{"formula": "C10H10Br2Cl4CuN2", "sg": "C2/c", "xc": "r2SCAN+rVV10", "electrons per atom (filled shells, N 2p)": 3.5, "band centre from the valence band top (filled shells, N 2p) [eV]": -7.25, "electrons per atom (filled shells, H 1s)": 0.6, "band centre from the valence band top (filled shells, H 1s) [eV]": -6.43, "electrons per atom (filled shells, Cu 3d)": 9.3, "band centre from the valence band top (filled shells, Cu 3d) [eV]": -1.74}
{"formula": "Sb3Si3Y10", "sg": "P-62m", "xc": "DFT-r2SCAN", "shear modulus [GPa]": 48.6, "Young's modulus [GPa]": 119, "Poisson ratio": 0.23, "density [g/cm³]": 5.30, "hydrostatic bulk modulus [GPa]": 71.9, "universal anisotropy index": 0.06}
{"formula": "Pt2V", "sg": "Cmcm", "xc": "r2SCAN+SOC", "orbital moments (spins along b, V) [μB]": 0.043, "orbital moments (spins along b, Pt) [μB]": 0.001, "orbital moments (spins along a, V) [μB]": 0.057, "orbital moments (spins along a, Pt) [μB]": -0.010}
{"formula": "I2O6Pb3Se2", "sg": "C2/c", "xc": "DFT-r2SCAN", "elastic constant (C44) [GPa]": 12.6, "elastic constant (C55) [GPa]": 12.9, "elastic constant (C66) [GPa]": 21.7, "elastic constant (C15) [GPa]": -1.0, "elastic constant (C25) [GPa]": 0.8, "elastic constant (C35) [GPa]": 8.4}
{"formula": "Br6CoCsY", "sg": "C2", "xc": "r2SCAN+U+rVV10", "mean Bader basin volume (Cs) [Å³]": 39.5, "mean Bader basin volume (Y) [Å³]": 14.7, "mean Bader basin volume (Co) [Å³]": 11.7, "mean Bader basin volume (Br) [Å³]": 39.3}
{"formula": "B3H8Na", "sg": "Pmn2_1", "expt.": "volume 8.70 Å³/atom (173 K, diffraction)", "xc": "r2SCAN+rVV10", "volume [Å³ per atom]": 8}
{"formula": "Cl2Cs3F6Re", "sg": "C2/m", "xc": "DFT-r2SCAN", "site moments (Re) [μB]": 0.91}
{"formula": "ScPd5", "sg": "Cmmm", "xc": "DFT-r2SCAN", "permittivity at 633 nm (ε1)": 0.33, "permittivity at 633 nm (ε2)": 18}
{"formula": "RbUIrO6", "sg": "Imma", "xc": "DFT-r2SCAN", "mean Bader basin volume (Rb) [Å³]": 30.6, "mean Bader basin volume (U) [Å³]": 14.3, "mean Bader basin volume (Ir) [Å³]": 11.1, "mean Bader basin volume (O) [Å³]": 15.3}
{"formula": "AuScY2", "sg": "Imm2", "xc": "DFT-r2SCAN", "unscreened plasma energy of free electrons [eV]": 3.25, "least unscreened plasma energy over polarisations [eV]": 2.84, "lowest plasmon [eV]": 12.36, "plasmonic quality −ε1/ε2 at 633 nm": 0.15, "sunlight absorbed by an opaque piece [%]": 43, "daylight through a 10 nm film [%]": 32}
{"formula": "K3LiNp2O6", "sg": "C2/m", "xc": "r2SCAN shifted to the HSE06 gap", "refractive index at 589 nm (perpendicular to the ab plane)": 1.79, "refractive index at 589 nm (at 23° from b)": 1.92, "refractive index at 589 nm (at 23° from a)": 1.94}
{"formula": "ZnAl2Te4", "sg": "P-42m", "xc": "r2SCAN+rVV10", "distance to the next valence band [eV]": 0.00}
{"formula": "ClO3TlU", "sg": "P2_1/m", "xc": "r2SCAN+rVV10 shifted to the HSE06 gap", "refractive index at long wavelengths": 2.04, "electronic permittivity": 4.15, "refractive index at 589 nm": 2.10, "birefringence at long wavelengths": 0.094, "birefringence at 589 nm": 0.114, "Abbe number": 20}
{"formula": "Pt8Te", "sg": "I4/mmm", "xc": "DFT-r2SCAN", "unscreened plasma energy of free electrons [eV]": 4.62, "least unscreened plasma energy over polarisations [eV]": 4.41, "lowest plasmon [eV]": 23.59, "plasmonic quality −ε1/ε2 at 633 nm": 0.60, "sunlight absorbed by an opaque piece [%]": 28, "daylight through a 10 nm film [%]": 15}
{"formula": "FeIrMnSi", "sg": "F-43m", "xc": "DFT-r2SCAN", "nearest neighbours (Fe–Si) [Å]": 2.52, "nearest neighbours (Mn–Fe) [Å]": 2.52, "nearest neighbours (Mn–Ir) [Å]": 2.52}
{"formula": "AlBiC2Hf4", "sg": "P-6m2", "xc": "DFT-r2SCAN", "states at the Fermi level [per eV per atom]": 0.26}
{"formula": "Li5Mn6O12", "sg": "P1", "xc": "r2SCAN+U", "net magnetic moment [μB per atom]": 0.0}
{"formula": "Nb2S3", "sg": "C2/m", "xc": "DFT-r2SCAN", "net magnetic moment [μB per atom]": 0.0}
{"formula": "Mo6V5W", "sg": "Immm", "xc": "DFT-r2SCAN", "states at Fermi level with spin-orbit coupling [per eV per atom]": 0.53}
{"formula": "Sr2BiInS5", "sg": "Cmc21", "xc": "r2SCAN+rVV10", "nearest neighbours (In–S) [Å]": 2.41, "nearest neighbours (Bi–S) [Å]": 2.61, "nearest neighbours (Sr–S) [Å]": 3.02}
{"formula": "F2O3Tc2", "sg": "P-1", "xc": "DFT-r2SCAN", "electron density of states mass [m_e]": 1.6, "effective density of conduction states at 300 K [per cm³]": 4.9e+19, "distance to the next conduction band of its spin [eV]": 0.09, "hole mass [m_e]": 3.6, "hole density of states mass [m_e]": 6.2, "effective density of valence states at 300 K [per cm³]": 3.8e+20}
{"formula": "SrLaScO4", "sg": "I4mm", "xc": "DFT-r2SCAN", "nearest neighbours (Sc–O) [Å]": 2.02, "nearest neighbours (La–O) [Å]": 2.30, "nearest neighbours (Sr–O) [Å]": 2.36}
{"formula": "TiMo2C2", "sg": "C2/c", "xc": "DFT-r2SCAN", "bulk modulus [GPa]": 243}
{"formula": "Mg2Rh5GeSi2", "sg": "P4/mbm", "xc": "DFT-r2SCAN", "resistivity times mean free path along worst axis [×10⁻¹⁶ Ω m²]": 48.8}